DFT results

In the lab, Fe0.5Ni0.5 (alloy, Fm-3m) shows an ordered moment of 2.6 μB (for Fe, neutron diffraction and magnetometry). NiFe in C2/m, #12 was studied in LAK, where its N(E) within ~0.2 eV of E_F equals 0.691 states/eV per atom, its average Fermi velocity equals 3.843 10⁵ m/s, its spin polarisation in the vicinity of the Fermi level equals -62.38 % and its maximum local spin moment equals 3.017 Bohr magnetons. Within PBE, WNiAu in P63/mmc is found to have a calculated band gap on the k-point mesh, which may exceed the true gap (0 if below 0.1 eV) of 0.00 eV. Within HSE06@PBE, Cd2ZnS3 in I-4m2 is found to have a calculated VBM–CBM gap of 2.26 eV. Pb3SnTi2O9 in P4mm was studied in PBEsol, where its reciprocal of the direction-averaged inverse hole effective mass equals 0.571 mₑ. Within LDA, Cu2ZnGeTe4 in I-42m is found to have a lowest zone-center optical phonon frequency (negative if imaginary) of 53.75 cm⁻¹. ordered Ta0.5Nb0.5As0.5P0.5 in Imm2, #44 (biaxial ε_∥ = -2.4%, (010) plane) was studied in PW91, where its calculated VBM–CBM gap equals 0.00 eV. Within PBE+D3(BJ), Al2SeS in R3m (at 6 GPa) is found to have a lattice parameter a of 3.536 angstrom, a c lattice constant of 22.48 angstrom, a crystal density of 3.377 g/cm3, a nearest-neighbor distance averaged over all atoms of 2.340 angstrom and a mean distance d_avg of the 4 nearest atoms from the Al site of 2.383 angstrom. ordered W0.25Mo0.75N in P2/m, #10 (uniaxial [010] strain of -1%) was studied in PBEsol, where its N(E) within ~0.2 eV of E_F equals 0.448 states/eV per atom, its strain energy E_s equals 1.647 meV atom⁻¹ and its uniaxial tensile stress (negative in compression) equals -5.021 GPa. Within SevenNet-l3i5 (machine-learned potential), a sheet of PdTiMoSe6 (+1.2% biaxial strain in its plane) is found to have a strain energy E_s of 1.687 meV atom⁻¹ and a mean normal membrane stress (tension positive) of 0.633 N/m. AuIn2Sn2 in Aea2, #41 ((001)-plane biaxial strain: +4.5%, cell clamped out of plane) was studied in PBEsol, where its average in-plane normal stress (+ tensile, − compressive) equals 4.447 GPa. Within PBEsol, NbAs in I41md, #109 is found to have a modulus of rigidity (Hill average) of 91.77 GPa, a VRH-averaged elastic modulus E of 234.8 GPa, an elastic stiffness constant C11 of 292.7 GPa, an elastic stiffness constant C12 of 158.8 GPa, an elastic stiffness constant C13 of 117.6 GPa and an elastic stiffness constant C33 of 242.0 GPa. Measurements on TiNiSi (Pnma) find a = 6.139 Å (powder, Guinier X-ray diffraction, on the paper's own axes). Within PBE, orthorhombic TiNiSi (uniaxial [010] strain of -3%) is found to have a lattice parameter a of 6.225 angstrom, a b-axis length of 3.554 angstrom, a c lattice constant of 7.096 angstrom, a crystal density of 5.697 g/cm3, a nearest-neighbor distance averaged over all atoms of 2.382 angstrom and a shortest Si nearest-neighbour distance of 2.289 angstrom. Within PBEsol, Na3V6N11 in P4bm, #100 (pressure: 4 GPa) is found to have an electron effective mass of 1.41 mₑ. Within PBE+D3(BJ), ordered W0.5Mo0.5S0.5Se1.5 in P3m1, #156 (uniaxially strained by +2% along [11-20], zero transverse strain) is found to have a reciprocal of the direction-averaged inverse hole effective mass of 0.795 mₑ, a strain energy E_s of 4.563 meV atom⁻¹ and a uniaxial tensile stress (negative in compression) of 3.814 GPa. Within PBE, MnSi2 in I4/mcm, #140 is found to have a calculated VBM–CBM gap of 0.00 eV. Within GFN1-xTB (tight binding), ordered Sn0.5Si0.125Ge0.375 in Pm, #6 is found to have a volume per atom of 28.0 Å3/atom. Sr2OBr2 in Cmmm, #65 (with the lattice vectors of Sr2OCl2) was studied in LAK, where its electron effective mass equals 0.58 mₑ. ordered Ta0.5Nb0.5As0.25P0.75 in Cm, #8 was studied in optB88-vdW, where its volume per atom equals 16.6 Å3/atom. PtRu2CoSi4 in Pm, #6 was studied in LDA, where its N(E) within ~0.2 eV of E_F equals 0.316 states/eV per atom and its maximum local spin moment equals 0.102 Bohr magnetons. CuAu-type CuInSe2 (uniaxial [001] strain of +3%) was studied in PBE+D3(BJ), where its lowest zone-center optical phonon frequency (negative if imaginary) equals 48.34 cm⁻¹. Within RPBE, ordered MnP0.5As0.5 in P-6m2, #187 (remark: doubtful) is found to have a volume per atom of 15.1 Å3/atom. Within LDA, BN in P-6m2, #187 is found to have a lowest zone-center optical phonon frequency (negative if imaginary) of 54.04 cm⁻¹. In the lab, Si0.5Ge0.5 (alloy, amorphous) shows an optical gap of 1.43 eV (film, hydrogenated a-Si,Ge:H, about 50 at.% Ge, magnetron sputtered, Tauc plot). ordered Si0.5Ge0.5 in I-4m2, #119 (uniaxial [110] strain of +1%) was studied in GW (G0W0 from PBE), where its calculated VBM–CBM gap equals 0.86 eV. Within EAM (force field), ordered W0.5Mo0.5 in Cmmm, #65 (biaxial ε_∥ = -1%, (100) plane) is found to have a volume per atom of 15.7 Å3/atom.